Simulation summary

| formula | space group | system | functional | remark | result | observed |
|---|---|---|---|---|---|---|
| F₆GeSr | R3̄m | - | DFT (r2SCAN) | - | bulk modulus 67 GPa | - |
| HgIn₄Te₃ | Cmmm | - | DFT (LDA) | - | density of states within about 0.4 eV of the Fermi level 0.412 states/eV per atom | - |
| O₆Pd₂SeTe | Cm | [010] axis strained uniaxially by +1% | hybrid DFT (HSE06) | - | theoretical smallest direct gap 2.713 eV; hole mass (harmonic mean over directions) 2.207 m_e | - |
| F₆Se | Im3̄m | at 6 GPa | rev-vdW-DF2 | - | volume 13 Å³/atom | - |
| BiNbO₄ | Cmc2₁ | biaxially strained by -0.75% in the (001) plane | MACE-MPA-0 (machine-learned potential) | - | energy relative to the unstrained cell 1.073 meV/atom; mean in-plane stress, positive in tension -1.582 GPa | - |
| CP₂Si | Pmn2₁ | - | HSE06+D3(BJ) | doubtful | theoretical smallest direct gap 0.398 eV | - |
| C₂Pd₂Pt | C2 | biaxially strained by -4.5% in the (010) plane, cell otherwise fixed | MS-B86bl | - | density of states within about 0.2 eV of the Fermi level 0.376 states/eV per atom | - |
| C2HgN2O2 | Cmce | at 4.5 GPa | r2SCAN+D3(BJ) | - | theoretical band gap 3.8 eV | C2HgN2O2 (Cmce) at ambient pressure: optical gap 4.4 eV (optical measurement) |